Computed values

Formula  Symmetry  Theory  Remark  Formation energy [eV/atom]  measured
chalcopyrite CuTlSe2  -  r²SCAN  -  -0.30  formation enthalpy = -97.91 kJ/mol (298 K, EMF with Cu4RbCl3I2 solid electrolyte)
tetragonal MnSn2 (manganese distannide)  I4/mcm  DFT-LDA  -  0.08  formation enthalpy = -27.4 kJ/mol (tetragonal, 298 K)
tetragonal Pt2CuIn intermetallic  P4/mmm  HSE  -  -0.53  -
cubic barium magnesium hydride Ba2MgH6  Fm-3m  HSE  -  -0.50  -
orthorhombic TaMoIr2 intermetallic  Pmmm  MS1  doubtful: it includes the strain energy of another functional's geometry  -0.47  -
HfTiSi4C6  Cm  HSE  -  -0.15  -
ZrPtGe  P-6m2  LDA+SOC  doubtful: it includes the strain energy of another functional's geometry  -0.97  -
orthorhombic TiRu2RhAl2 intermetallic  Cmmm  HSE  -  -1.10  -
rock-salt MgSe  Fm-3m  RPA@r2SCAN  -  -1.52  formation enthalpy = -272 kJ/mol (NaCl type (B1), 298 K)
Cu3Al3Se4S2  Cm  SevenNet-0 (machine-learned potential)  -  -0.62  -
tetragonal Mg2LiNi intermetallic  P4/mmm  r²SCAN  -  -0.02  -
monoclinic Hf3Te2SH3Br3  Cm  rVV10  -  -1.08  -
TlCl2Br  Cm  r²SCAN  doubtful: it includes the strain energy of another functional's geometry  -0.81  -
rhombohedral Ba2LaSbO6  R-3  HSE  doubtful: it includes the strain energy of another functional's geometry  -2.73  -
WMoRu2  Pmmm  PET-OMat-S (machine-learned potential)  -  0.06  -
orthorhombic cesium copper chloride Cs2CuCl  Cmcm  r2SCAN+rVV10  -  -0.94  -